Calculated properties

[r²SCAN+rVV10] ZrNiAl-type LaPdSn: shear modulus = 43 GPa, Young's modulus = 112 GPa
[r²SCAN, intrinsic part, bands filled at 300 K] orthorhombic Y3Ni2Ge3 (No. 63): spin Hall conductivity in r2SCAN with the spin along its own flow = 26 ħ/e S/cm, spin Hall conductivity in r2SCAN = 22 ħ/e S/cm
[PBEsol] IrSb (P63/mmc): energy of formation = -0.17 eV per atom
[r²SCAN+rVV10] orthorhombic Y4BSe3 (No. 65): net moment = 0.00 μB per atom
[r2SCAN] hexagonal SmAuSn (No. 186): density = 10.60 g/cm³, energy above competing phases = 34 meV/atom, states at Fermi level = 0.13 per eV per atom
[r²SCAN+rVV10] orthorhombic HgCd2Se2S(110) surface (No. 36): ionization potential = 5.96 eV
[HSE06] cubic ordered GaAs0.875P0.125 (No. 216): volume = 22.6 Å³ per atom
[phonons alone in r²SCAN, at 300 K] orthorhombic Sr2Ag3 (No. 63): mean free path of electrons at 300 K in r2SCAN, with any correction for spin-orbit coupling = 12.6 nm, phonon-limited resistivity at 300 K = 16.46 μΩ cm
[r²SCAN+U] monoclinic LiCrPO4 (No. 11): computed band gap = 2.40 eV
[r2SCAN] orthorhombic Fe14CoGe (No. 65): volume = 11.8 Å³ per atom
[r2SCAN] rhombohedral HfIn (No. 166): density = 10.96 g/cm³, energy above competing phases = 134 meV/atom, cohesive energy = 4.50 eV/atom, states at Fermi level = 0.73 per eV per atom
[r²SCAN+rVV10] C15 Laves phase BaRh2: density = 9.52 g/cm³, energy above competing phases = -1 meV/atom, cohesive energy = 4.75 eV/atom, states at Fermi level = 0.79 per eV per atom
[G0W0 from r²SCAN, with r²SCAN's spin-orbit correction] monoclinic HfTeO5 (No. 15), wavelength: 193, thickness: 2000, diameter: 80, bias: 5, gap: G0W0, bands: semilocal: computed band gap in the photodiode = 4.58 eV
[Boltzmann equation in r²SCAN+rVV10] PbTeO3 (P41): share of the lattice thermal conductivity that is tunnelling between modes at 300 K by the Boltzmann equation in r2SCAN = 29.31 %, ratio of the best direction's lattice thermal conductivity to the worst's at 300 K by the Boltzmann equation in r2SCAN = 1.03, lattice thermal conductivity in its worst direction at 300 K by the Boltzmann equation in r2SCAN = 0.97 W/(m K), mean width of the phonons, as a share of their frequency, at 300 K by the Boltzmann equation in r2SCAN = 5.40 %, mean lattice thermal conductivity at 300 K by the Boltzmann equation in r2SCAN = 0.99 W/(m K)
[r²SCAN+rVV10] Cu8Si (I4/mmm), (301) surface: work function = 4.98 eV
[r²SCAN, with independent particles] orthorhombic Y3Ag3Al8 (No. 71): film's extinction coefficient k at 193 nm = 2.08, film's refractive index n at 193 nm = 0.91
[r²SCAN, intrinsic part, bands filled at 300 K] orthorhombic ZrTi2O (No. 65): spin Hall conductivity in r2SCAN with the spin along its own flow = 93 ħ/e S/cm, spin Hall conductivity in r2SCAN = -129 ħ/e S/cm
[r2SCAN] cubic Mn3Sn (No. 225): largest atomic moment = 3.98 μB, magnetisation = 0.60 T, size of the spin polarisation at Fermi level = 56 %, lead of parallel spins over the best other order = -154 meV per magnetic atom [experimental value: Mn3Sn (P63/mmc): ordered moment = 2.54 μB (single crystal, for Mn, single-crystal neutron diffraction at 300 K)]
[r2SCAN] Y3ZrN4 (Cmmm): resistivity at 300 K of a square wire 8 nm wide in r2SCAN = 34.1 μΩ cm
[Boltzmann equation in r²SCAN] tetragonal GeVO4 (No. 109), temperature: 300: mean width of the phonons, as a share of their frequency, at 300 K by the Boltzmann equation in r2SCAN = 1.71 %, share of the lattice thermal conductivity that is tunnelling between modes at 300 K by the Boltzmann equation in r2SCAN = 4.25 %
[r2SCAN] orthorhombic BaZnSb2 (No. 62): bulk modulus = 38 GPa
[PBEsol] orthorhombic NbWB (No. 63), wavelength: 555, thickness: 200: yellowness b* = 4, chroma C* = 4, share of sunlight that a flat surface absorbs = 42 %, transmittance of daylight through a film 200 nm thick = 0.00 %, width of the hyperbolic range of photon energy = 0.00 eV, contrast of the reflectance between polarisations at 555 nm = 2 points
[r2SCAN] trigonal MgPd2Sn2(01-11) surface (No. 164): work function = 4.24 eV
[r2SCAN] Th3P4-type La3Se4: energy of formation = -2.30 eV per atom [experimental value: formation enthalpy = -1340 kJ/mol, or -1.984 eV/atom (298 K)]
[r2SCAN] orthorhombic Mn2Co3Al (No. 65): largest atomic moment = 2.95 μB, magnetisation = 1.38 T, size of the spin polarisation at Fermi level = 66 %, lead of parallel spins over the best other order = 50 meV per magnetic atom
[r²SCAN+rVV10] monoclinic PtAu2Sn4 (No. 12): density = 11.10 g/cm³, energy above competing phases = 6 meV/atom, cohesive energy = 4.21 eV/atom, states at Fermi level = 0.33 per eV per atom
[r²SCAN+U] K2NiO2 (I4/mmm), temperature: 300, grain: 1 (remark: without scattering by spins): lattice thermal conductivity in its best direction at 300 K by the Boltzmann equation in r2SCAN+U = 4.79 W/(m K), mean lattice thermal conductivity with one isotope of each element at 300 K by the Boltzmann equation in r2SCAN+U = 3.82 W/(m K), lattice thermal conductivity along a at 300 K by the Boltzmann equation in r2SCAN+U = 3.27 W/(m K), lattice thermal conductivity along b at 300 K by the Boltzmann equation in r2SCAN+U = 3.27 W/(m K), lattice thermal conductivity along c at 300 K by the Boltzmann equation in r2SCAN+U = 4.79 W/(m K)
[r2SCAN] tetragonal CaTm3Mn4Si4 (No. 99): bulk modulus = 80 GPa
[HSE06] BaAl2Sb2O7 (R32): static permittivity = 8.2
[r2SCAN] hexagonal Nd3CuGeS7 (No. 173): energy of formation = -1.72 eV per atom
[r2SCAN] lead-tin yellow type I (Pb2SnO4) (No. 135): static permittivity = 12.8
[HSE06] trigonal ZrSnSe4 (No. 164): computed least direct gap = 1.79 eV, density = 5.07 g/cm³, energy above competing phases = 0 meV/atom